Computed values

Cu2RhCo4Ni (space group P4/mmm) by GGA-PBEsol -> net magnetic moment μ 1.02 μB/atom
Nb2Ti4Ta3 (space group P-3m1) by GGA-PBEsol -> density 9.983 g/cc, average nearest-neighbour interatomic distance 2.763 Å, lattice constant a 4.588 Å, lattice parameter c 8.395 Å, Ta-site bond distance averaged over the first neighbor shell 2.962 Å
NiAl7 (space group I4/mmm) by r²SCAN -> elastic stiffness constant C44 77.52 GPa, Voigt-Reuss-Hill Poisson ratio ν_VRH 0.255, polycrystalline P-wave velocity 7.447 km/s, vt (polycrystal) 4.273 km/s, Debye temperature from elastic constants 575.1 K
TaWN2 (space group P-6m2), under biaxial strain of -2.4% in the (0001) plane by PET-OMat-S (machine-learned potential) -> strain energy 23.24 meV per atom, mean in-plane stress (negative in compression) -14.61 GPa
ZrFe2B4 (space group Immm) by r²SCAN -> net magnetic moment μ 0.44 μB/atom
ilmenite-type MgGeO3 (space group R-3), -1% uniaxial strain along [0001] by rigid-ion Morse (force field) -> atomic volume 9.9 A^3/atom [experiment: unstrained MgGeO3 (R-3): volume = 9.67 Å³/atom (diffraction)]
MoGaOF2 (space group P4/mmm) by vdW-DF-cx (remark: doubtful) -> heat of formation -1.61 eV atom⁻¹
Ru4Co2PtNi (space group Amm2) by AM05 -> DOS within ~0.2 eV of EF 1.332 states/eV per atom, spin polarisation of the electronic states near the Fermi level -0.76 %, largest local magnetic moment (spin contribution) 1.306 μB
COSe (space group R3m), under an applied pressure of 4 GPa by rSCAN -> computed minimum direct band gap 3.946 eV
C10H8BF2N2 (space group P-1) by rVV10 -> lowest zone-center optical phonon frequency (negative if imaginary) 31.39 cm-1
Ca2SnPbAsP (space group P4mm), +2% biaxial strain in the (001) plane by r²SCAN -> atomic volume 28.2 A^3/atom
NbSnSi6C4Ge4 (space group Amm2) by optB86b-vdW -> DOS within ~0.4 eV of EF 0.363 states/eV per atom
Ca4Co3Ir3Pb2 (space group R-3m), +2% biaxial strain in the (0001) plane by r²SCAN -> net magnetic moment μ 0.39 μB/atom
GdAuAl4Ge2 (space group R-3m) by r²SCAN -> atomic volume 19.9 A^3/atom
Ta3NbAl12 (space group Im-3m) by GGA-PBEsol -> DOS within ~0.4 eV of EF 0.556 states/eV per atom
Si4AsN3O2 (space group P1), P1 chemical order, 42% hetero-pairs by MACE-MPA-0 (machine-learned potential) -> energy relative to the P1 ordering with 54% unlike pairs -28.85 meV per atom